| formula | space group | case | theory | remark | result | measured |
|---|---|---|---|---|---|---|
| Al2O3 | Pnma | - | HSE06 | - | calculated smallest direct gap 5.534 eV | Al2O3 (α (sapphire), R-3c): band gap = 8.8 eV |
| NiPt4Ag5 | Pmmm | fixed Co5Pt4Ni cell | HSEsol | - | calculated band gap 0.00 eV | - |
| InAl3STe5 | Cm | on the lattice of InSb3STe5 | r²SCAN | - | calculated band gap 1.03 eV | - |
| Tl2O | R-3m | -0.75% [11-20] uniaxial strain | r2SCAN+D3(BJ) | - | volume 22.8 Å³/atom | unstrained Tl2O (R-3m): volume = 22.51 Å³/atom (diffraction) |
| Ga2Ni12VTa | I4/mmm | - | r²SCAN | - | volume 11.3 Å³/atom | - |
| Bi2PtPdO8 | P2/m | under biaxial strain of +0.5% in the (100) plane | GGA-PBEsol | - | volume 12.9 Å³/atom | - |
| Co2Ag2CuRu | C2/m | - | r²SCAN | - | density of states within about 0.4 eV of the Fermi level 0.599 states/eV per atom; spin polarisation near the Fermi level -45.48 %; largest spin moment on one atom 2.082 μB | - |
| C18H8B2N4O4 | P-1 | at 2 GPa | r2SCAN+D3(BJ) | - | lowest optical phonon at the zone centre (negative if imaginary) 38.42 cm⁻¹ | - |
| LaSeH | P-6m2 | - | HSE06+BSE | - | reflectance at 589 nm 25.29 %; refractive index at 589 nm 3.023 | - |
| PtTiGeSi | Pmn2_1 | - | r²SCAN | - | density 9.041 g/cm³; mean distance to the nearest neighbour 2.510 Å; lattice constant a 3.980 Å; lattice constant b 6.031 Å; lattice constant c 5.259 Å; mean distance from the Pt site to its 11 nearest neighbours 2.816 Å | - |
| AsSCl | P-1 | - | rVV10 | - | calculated smallest direct gap 2.269 eV | - |
| WV3CN2 | Imm2 | - | PET-OMAD-S (machine-learned potential) | - | volume 9.8 Å³/atom | - |
| WMo3Ta4 | P4/mmm | - | r²SCAN | - | formation energy -0.17 eV/atom | - |
| MoTa2As6 | C222 | - | optB88-vdW | - | density of states within about 0.2 eV of the Fermi level 0.458 states/eV per atom | - |
| Cr3MoNbC2 | Cm | - | r²SCAN | - | calculated band gap 0.00 eV | - |
| WCoCa2O6 | Fm-3m | - | PET-OMat-S (machine-learned potential) | without LO-TO splitting | highest zone-center phonon 877 cm-1 | WCoCa2O6 (P21/c): highest zone-centre phonon = 825 cm⁻¹ (powder, Raman) |